{"compound": "NaCa4F10", "space_group": "C2/m", "method": "r2SCAN", "atomic volume [A^3/atom]": 13.3}
{"compound": "V4Ni2P3", "space_group": "Amm2", "method": "r2SCAN", "atomic volume [A^3/atom]": 11.9}
{"compound": "KNaBeI4", "space_group": "P2_1/m", "method": "r²SCAN+rVV10", "atomic volume [A^3/atom]": 35.5}
{"compound": "BaNiCuGe", "space_group": "R3m", "method": "r2SCAN", "atomic volume [A^3/atom]": 21.4}
{"compound": "NbRhGa2", "space_group": "P4/mmm", "method": "r2SCAN", "atomic volume [A^3/atom]": 14.9}
{"compound": "Fe3IrAl4", "space_group": "Pmmm", "method": "r2SCAN", "atomic volume [A^3/atom]": 12.8}
{"compound": "Cs3Au3Bi2", "space_group": "R-3m", "method": "r²SCAN+rVV10", "atomic volume [A^3/atom]": 36.8}
{"compound": "Sr4Pd3Bi8", "space_group": "P-4m2", "method": "r²SCAN+rVV10", "atomic volume [A^3/atom]": 29.9}
{"compound": "CsCl-type TiCu", "method": "r2SCAN", "atomic volume [A^3/atom]": 14.4, "measured": "TiCu (P4/mmm): volume 14.08 Å³/atom (diffraction)"}
{"compound": "BaAgP", "space_group": "P-6m2", "method": "r²SCAN+rVV10", "atomic volume [A^3/atom]": 25.8, "measured": "BaAgP (P63/mmc): volume 25.76 Å³/atom (diffraction)"}
{"compound": "MnAu12In3", "space_group": "P4/mmm", "method": "r2SCAN", "atomic volume [A^3/atom]": 18.1}
{"compound": "Ce3N2Te2", "space_group": "C2/m", "method": "r2SCAN", "atomic volume [A^3/atom]": 24.8}
{"compound": "C2H10MoN2O10S2", "space_group": "C2/c", "method": "r²SCAN+U+rVV10", "atomic volume [A^3/atom]": 9.0, "measured": "volume 9.45 Å³/atom (293 K, diffraction)"}
{"compound": "Sr3Rh2Ga9", "space_group": "Immm", "method": "r2SCAN", "atomic volume [A^3/atom]": 20.3}
{"compound": "KCdSbSe3", "space_group": "P2_1/m", "method": "r²SCAN+rVV10", "atomic volume [A^3/atom]": 30.3}
{"compound": "NaSrCeF6", "space_group": "P3", "method": "r²SCAN+U", "atomic volume [A^3/atom]": 13.9}
{"compound": "La3Pd6Sn5", "space_group": "Pmmn", "method": "r2SCAN", "atomic volume [A^3/atom]": 22.2}
{"compound": "La2NiBi4", "space_group": "P-4m2", "method": "r²SCAN+rVV10", "atomic volume [A^3/atom]": 29.2}
{"compound": "Ag8GaAl4", "space_group": "Amm2", "method": "r2SCAN", "atomic volume [A^3/atom]": 16.7}
{"compound": "Ba2BiMnTe5", "space_group": "Cmc21", "method": "r²SCAN+rVV10", "atomic volume [A^3/atom]": 35.6}
{"compound": "K4As2Se5", "space_group": "P2_1/c", "method": "r²SCAN+rVV10", "atomic volume [A^3/atom]": 31.8}
{"compound": "CaCu3Al5", "space_group": "Cmcm", "method": "r2SCAN", "atomic volume [A^3/atom]": 17.2}
{"compound": "KLiNpF6", "space_group": "P-31c", "method": "r2SCAN", "atomic volume [A^3/atom]": 17.1}
{"compound": "K3YPu2O9", "space_group": "C2", "method": "r²SCAN+U", "atomic volume [A^3/atom]": 15.5}
{"compound": "Ca3Ni2In7", "space_group": "Cmmm", "method": "r2SCAN", "atomic volume [A^3/atom]": 24.1}
{"compound": "Na2Mn3Br6Cl2", "space_group": "R-3m", "method": "r²SCAN+U+rVV10", "atomic volume [A^3/atom]": 27.4}
{"compound": "KNa2At3", "space_group": "I4/mmm", "method": "r²SCAN+rVV10", "atomic volume [A^3/atom]": 39.5}
{"compound": "Ni(SO4)2", "space_group": "R3", "method": "r²SCAN+U", "atomic volume [A^3/atom]": 13.6}
{"compound": "NbNi6Zn", "space_group": "P4/mmm", "method": "r2SCAN", "atomic volume [A^3/atom]": 11.5}
{"compound": "Pu2TiF8", "space_group": "C2/m", "method": "r²SCAN+U", "atomic volume [A^3/atom]": 15.2}
{"compound": "YSc2Ru3", "space_group": "P4/mmm", "method": "r2SCAN", "atomic volume [A^3/atom]": 17.3}
{"compound": "Cu4Zn8Sn", "space_group": "I4/mmm", "method": "r2SCAN", "atomic volume [A^3/atom]": 14.4}